Computed values

Q: What does revPBE give for rock-salt RbI (Fm-3m)?
A: The calculated band gap is 3.88 eV.
In the lab, it shows a band gap of 6.1 eV (rocksalt).

Task: estimate the DFT (PBE) result for AlSc₂N₃ (P-3m1) (+2.4% uniaxial strain along [0001]).
Answer: lattice constant a 3.095 Å, lattice constant c 7.735 Å, density 4.114 g/cm³, mean distance to the nearest neighbour 2.186 Å, shortest distance from Al to its first shell of neighbours 2.130 Å and longest distance from Al to its first shell of neighbours 2.130 Å

Task: estimate the revPBE result for SiPb (Fm-3m).
Answer: volume 26.1 Å³/atom

Q: What does DFT (r2SCAN) give for Ge3Si5C4 (Pm) (+2.4% biaxial strain in the (100) plane)?
A: The volume is 14.0 Å³/atom.